DFT results

gamma′-NbCo3 (uniaxial [001] strain of -0.8%) was studied in N12, where its volume equals 11.5 Å³ per atom.

potassium hexafluorobromate(V) (KBrF6) (R-3m) was studied in AM05, where its volume equals 16.1 Å³ per atom.

InGa6As7 (R3) was studied in GFN1-xTB (tight binding), where its volume equals 24.1 Å³ per atom.

Within PET-OMat-S+D3(BJ) (machine-learned potential), γ-GaSe (R3m) (+0.8% uniaxial strain along [1-100]) is found to have a volume of 24.6 Å³ per atom. In the lab, unstrained GaSe (P63/mmc) shows a volume of 24.13 Å³/atom (diffraction).

Within HSE06, Ga2B4As3Sb3 (P3m1) is found to have a volume of 18.7 Å³ per atom.

Ag2AsOF5 (Imm2) (-1% biaxial strain parallel to (001)) was studied in SevenNet-l3i5 (machine-learned potential), where its volume equals 18.1 Å³ per atom.

TaCoNiAl (F-43m) was studied in MS2 (remark: doubtful: a missing or small moment may come from starting with too little spin, or none), where its volume equals 12.8 Å³ per atom.

Within SCAN+rVV10, SmB5C (P4mm) is found to have a volume of 9.5 Å³ per atom.

Li2C2N2SeS (P1) (P1 site ordering, fraction of unlike pairs = 56%) was studied in PBEsol (remark: doubtful: the cell isn't fully relaxed), where its volume equals 21.7 Å³ per atom.

Within HSE06, HfSeTe (I212121) is found to have a volume of 38.5 Å³ per atom.

H4Hg2N2BrCl (Pmm2) was studied in PET-OMAD-S (machine-learned potential), where its volume equals 15.4 Å³ per atom.

Co2Pt2Fe (Imm2) was studied in PET-OMat-S (machine-learned potential), where its volume equals 13.2 Å³ per atom.

CaIn2 (P63/mmc) (+3% biaxial strain parallel to (11-20)) was studied in r2SCAN, where its volume equals 28.3 Å³ per atom.

HgCdSeTe (P3m1) was studied in Stillinger-Weber (force field), where its volume equals 30.8 Å³ per atom.

AuCu2Al (P21/m) was studied in EAM (force field), where its volume equals 14.6 Å³ per atom.

Within r2SCAN, Zr2Nb2C3 (C2/m) is found to have a volume of 13.8 Å³ per atom.

Within r2SCAN, SnGeSe4 (P-42c) is found to have a volume of 29.5 Å³ per atom.

Within PBEsol, CuGaSTe (Cc) is found to have a volume of 22.1 Å³ per atom.

NaAlSiTe4 (I-4) was studied in r2SCAN, where its volume equals 35.1 Å³ per atom.

Within LDA, ZnMg2S3 (P3m1) is found to have a volume of 20.7 Å³ per atom.

Within HSE06, Mn4GeC2As (P-6m2) (remark: doubtful) is found to have a volume of 13.2 Å³ per atom.

C14 YOs2 (P63/mmc) (+3.6% biaxial strain in the (0001) plane) was studied in optB88-vdW, where its volume equals 18.5 Å³ per atom.

Within MACE-MPA-0 (machine-learned potential), La6AgAuO12 (C2/m) (-1.5% biaxial strain parallel to (001)) is found to have a volume of 15.7 Å³ per atom.

InGa2S3 (C2/m) was studied in optPBE-vdW, where its volume equals 24.6 Å³ per atom.

MgCrSi4O10 (P4/ncc) was studied in HSE06, where its volume equals 12.1 Å³ per atom.

Zr2HgAl (P4/mmm) was studied in SevenNet-l3i5 (machine-learned potential), where its volume equals 20.5 Å³ per atom.

Within PET-OMat-S (machine-learned potential), Pb2CoTeO6 (R-3) (+2.4% uniaxial strain along [0001]) is found to have a volume of 13.5 Å³ per atom. In the lab, unstrained Pb2CoTeO6 (Fm-3m) shows a volume of 12.82 Å³/atom (diffraction).

Np2Rh2Sn (P4/mbm) was studied in PBEsol, where its volume equals 19.8 Å³ per atom.

Mg6CdAl (P4/mmm) was studied in r2SCAN, where its volume equals 21.0 Å³ per atom.

MgZrN2 (P3m1) was studied in vdW-DF3-opt1, where its volume equals 12.6 Å³ per atom.

Within r2SCAN, D03 Mn3Ga (+3% biaxial strain parallel to (111)) (remark: doubtful) is found to have a volume of 15.4 Å³ per atom.

AgNiS2 (P63/mmc) was studied in PBEsol, where its volume equals 16.9 Å³ per atom.